formula & space group & case & measured & functional & remark & volume [Å³ per atom] \\
\hline
10H-zinc monosulfide & No. 186 & - & volume 19.76 Å³/atom (10-layer polytype, diffraction) & GGA-PBEsol & - & 19.3 \\
Hf2GaAl & Cmmm & +1% biaxial strain in the (010) plane & - & GGA-PBE & - & 18.8 \\
ScAuO$_{2}$ & No. 194 & - & - & PET-OMat-S (machine-learned potential) & - & 14.2 \\
HfZnO$_{3}$ & No. 161 & - & - & MACE-MPA-0+D3(BJ) (machine-learned potential) & - & 11.7 \\
SnHg$_{3}$ & No. 12 & - & - & GGA-PBEsol & - & 25.1 \\
WSTe & No. 187 & -2.4% biaxial strain in the (0001) plane & - & PET-MAD-S 1.6+D3(BJ) (machine-learned potential) & - & 20.4 \\
MoWS$_{2}$Se$_{2}$ & No. 187 & - & - & GFN1-xTB (tight binding) & doubtful: it relaxed to a cell whose proportions differ from the given one's by over 8% & 18.2 \\
InB4AlN6 & P3m1 & - & - & PET-OMat-S (machine-learned potential) & - & 8.2 \\